Task: estimate the LDA result for iodine pentafluoride in Cmc2_1, #36 (+3% biaxial (001) strain at constant perpendicular cell length).
Answer: calculated minimum direct band gap 3.198 eV

Task: estimate the LDA result for CdGeIn2O5 in P3m1 (remark: doubtful: the gap is so narrow that the bands may be crossed or inverted).
Answer: calculated minimum direct band gap 0.985 eV

Task: estimate the PBEsol result for BiAlB2O6 in C2 (+2.25% shear strain between [100] and [010]).
Answer: calculated minimum direct band gap 4.437 eV

Q: What does HSE06 give for Ge2SnS2Te in P-3m1?
A: The calculated minimum direct band gap is 0.231 eV.

Q: What does TASK give for hexagonal gallium telluride (pressurized to 8 GPa)?
A: The calculated minimum direct band gap is 2.193 eV.
Experimentally, GaTe (P63/mmc) has a smallest direct gap of 1.45 eV (film, optical transmission).

Q: What does GW (G₀W₀@PBE) give for alpha-sodium carbonate?
A: The calculated minimum direct band gap is 5.972 eV.

Task: estimate the M06-2X result for Ag3NbO4 in I-42m.
Answer: calculated minimum direct band gap 5.038 eV

Task: estimate the r2SCAN result for silver metasilicate in P2_12_12_1, #19 (-1.6% [010] uniaxial strain).
Answer: calculated minimum direct band gap 0.944 eV

Q: What does HSEsol+SOC give for C2H6Hg2O6S2 in C2/c, #15?
A: The calculated minimum direct band gap is 4.292 eV and the m_h* (harmonic average over directions) is 1.093 m_0.

Task: estimate the GLLB-SC result for CuBSSe in Cc.
Answer: calculated minimum direct band gap 2.640 eV

Q: What does MN15 give for scandium thiophosphate in P-1, #2 (-2.25% biaxial (001) strain at constant perpendicular cell length)?
A: The calculated minimum direct band gap is 4.571 eV.

Task: estimate the HSE06 result for In2Al4AsPSb4 in Cm, #8.
Answer: calculated minimum direct band gap 0.339 eV